According to HSE06@PBE, MgSe (P6<sub>3</sub>mc) has a calculated smallest direct gap of 3.419 eV. As measured, MgSe (zinc blende, F-43m) has a band gap of 4.05 eV (300 K).
According to GW (G0W0 from PBE), C<sub>2</sub>SiZr (R3m) has a calculated smallest direct gap of 1.405 eV.
According to mBJ, GeSi5 (Cm) (-1.2% biaxial strain in the (001) plane) has a calculated smallest direct gap of 1.029 eV.
According to HSE06@PBE, LaBiS3 (P3m1) (on the lattice of LaYS3) has a calculated smallest direct gap of 2.159 eV.
At the AM05 level, CCu<sub>2</sub>N<sub>2</sub> (I4/mmm) (-2.25% biaxial strain in the (100) plane) shows a calculated smallest direct gap of 1.475 eV.
At the HSE06@PBE level, K3TaNb2O9 (Cmmm) shows a calculated smallest direct gap of 3.850 eV.
At the GGA-PBE level, Hf5S9Se (P3m1) shows a calculated smallest direct gap of 1.336 eV.
At the HSE06@PBE level, low quartz (O<sub>2</sub>Si) (-1.2% uniaxial strain along [0001]) shows a calculated smallest direct gap of 7.995 eV. In experiments on unstrained O2Si (P42/mnm), the optical gap is 8.75 eV (single crystal, 290 K, optical absorption threshold).